Simulation summary

tetragonal In₂CdGeAs₄ in I4̄2m, no. 121 by DFT-LDA -> E_f -0.13 eV/atom
ZrO2 in P42/nmc, +2% biaxial strain in the (100) plane by PET-MAD-S 1.6 (machine-learned potential) -> energy difference ΔE with respect to the unstrained lattice 7.714 meV atom⁻¹, avg. in-plane stress (+ = tension) 5.177 GPa
tetragonal Ga₄PAs₂Sb in I4̄, no. 82, uniaxial [110] strain of -3%, laterally clamped by LC-ωPBE -> computed lowest direct bandgap 5.416 eV, energy difference ΔE with respect to the unstrained lattice 11.38 meV atom⁻¹, σ (uniaxial, tension positive) -5.571 GPa
C15 Cr₂Zr by r²SCAN+rVV10 -> DOS within ~0.4 eV of E_F 0.764 states/eV per atom
BaO3 in Aea2 by HSE06 hybrid DFT -> cell volume per atom 17.0 Å³ per atom
trigonal Ta₃TiC₂P₂ in P3m1, no. 156 by HSE03+SOC -> DOS within ~0.2 eV of E_F 0.225 states/eV per atom
Au2SbAsS4 in P1 by DFT-LDA (remark: doubtful: it includes the strain energy of another functional's geometry) -> E_f -0.10 eV/atom
β-CuPd by HSE12s -> computed energy gap 0.00 eV [experiment: band gap 0 eV (metallic, no gap)]
rhombohedral ordered CdS₀.₂Te₀.₈ in R3m, no. 160, -0.8% strain applied along the [11̄00] axis by HSE06 hybrid DFT -> computed lowest direct bandgap 1.112 eV, energy difference ΔE with respect to the unstrained lattice 0.282 meV atom⁻¹, σ (uniaxial, tension positive) -0.338 GPa
cubic InPdHfMg in F4̄3m, no. 216 by HSE06 hybrid DFT -> cell volume per atom 19.1 Å³ per atom
monoclinic ordered Mo₀.₂₅W₀.₇₅O₃ in Pm, no. 6, (001) plane strained biaxially by +0.8% by HSE06 hybrid DFT (remark: doubtful: two programs disagree under PBEsol) -> computed lowest direct bandgap 2.393 eV
tetragonal ScBaTe₂F in P4/mmm, no. 123 by DFT (PBEsol) -> polycrystalline shear modulus in the Voigt-Reuss-Hill approximation 32.62 GPa, E_Hill 81.68 GPa, elastic stiffness constant C11 110.0 GPa, elastic stiffness constant C12 29.63 GPa, elastic stiffness constant C13 20.54 GPa, elastic stiffness constant C33 132.8 GPa
tetragonal Al₃Rh₂Nb in P4/mmm, no. 123, (001) plane strained biaxially by -1% by r2SCAN meta-GGA -> cell volume per atom 14.2 Å³ per atom
monoclinic Zn₃MgSe₂STe in Pm, no. 6 by rMS-RPBEl -> computed energy gap 1.43 eV
tetragonal ThHfCl₈ in I4̄m2, no. 119, (110) plane strained biaxially by +1% by HSE06 hybrid DFT -> computed energy gap 4.65 eV
monoclinic HgCu₂GeTe₂SSe in Cm, no. 8, -1.2% strain applied along the [001] axis by DFT (PBEsol) -> DOS within ~0.2 eV of E_F 0.095 states/eV per atom, energy difference ΔE with respect to the unstrained lattice 0.709 meV atom⁻¹, σ (uniaxial, tension positive) -0.779 GPa
Sr2H4SeS3 in Cm, -3% uniaxial strain along [001], other dimensions held by HSE06+D3(BJ) -> computed energy gap 4.05 eV
orthorhombic Ge₈SiC in Imm2, no. 44 by DFT (PBEsol) -> E_f 0.26 eV/atom
rhombohedral Cu₂Te₂Se in R3̄m, no. 166 by HSE06 hybrid DFT -> DOS within ~0.2 eV of E_F 0.354 states/eV per atom, polycrystalline shear modulus in the Voigt-Reuss-Hill approximation 9.45 GPa, E_Hill 27.05 GPa, ν_VRH 0.431, speed of sound (longitudinal, polycrystalline) 3.351 km/s, v_t (polycrystal) 1.168 km/s
GeSn2Te3 in P-3m1 by PET-OMat-S (machine-learned potential) -> lowest zone-center optical phonon frequency (negative if imaginary) -56.68 cm^-1
rhombohedral GeBi₂Se₄ in R3̄m, no. 166, pressure: 1.5 GPa by rVV10 (remark: without LO-TO splitting) -> highest phonon wavenumber at q = 0 (without LO–TO splitting) 178 cm^-1
rhombohedral BiLa₆Se₁₂ in R3̄, no. 148 by DFT (PBEsol) -> DOS within ~0.4 eV of E_F 0.358 states/eV per atom
tetragonal Cs₂SeI₄ in I4/mmm, no. 139 by AK13 -> computed lowest direct bandgap 2.204 eV
trigonal InCuSe₂ in P3m1, no. 156 by N12 -> E_f -0.32 eV/atom [experiment: InCuSe2 (I-42d): formation enthalpy -200 kJ/mol]